Calculated properties

Hg₂MgS₃ (Immm) by HSE06 -> E_f -0.50 eV/atom
B20 cobalt monosilicide (P2₁3) by SG4 (remark: without LO-TO splitting) -> maximum zone-center phonon frequency (no LO-TO splitting) 443 cm-1; vs measured: highest zone-centre phonon = 420 cm⁻¹ (single crystal, infrared reflectivity)
CsH₂N (Cm), (100) biaxial strain, ε = +2% by r²SCAN -> average volume per atom 19.1 Å3/atom
Au₂Cs₂KP₂Rb (Pm), pressure: 4 GPa by HSE06 -> calculated direct band gap 1.318 eV
Be₄CdHgS₆ (P3m1) by r²SCAN -> lowest ω_opt(Γ) (< 0 if imaginary) 19.36 cm-1
Li₂Na₂P₂Sr (R3̄m) by revPBE0 -> calculated direct band gap 2.641 eV
HgMg₄SeTe₄ (Imm2) by r2SCAN+D3(BJ) -> calculated band-gap energy 1.77 eV
beryllium monosulfide (P4₂/mnm), (001) biaxial strain, ε = +4.5% by PET-MAD-S 1.6 (machine-learned potential) -> lattice thermal conductivity (κxx + κyy + κzz)/3 at 300 K 46.77 W m-1 K-1, κL (⊥ c, 300 K) 35.87 W m-1 K-1, κL along the c axis at 300 K 68.58 W m-1 K-1, lattice thermal conductivity (κxx + κyy + κzz)/3 at 300 K with one isotope per element 48.36 W m-1 K-1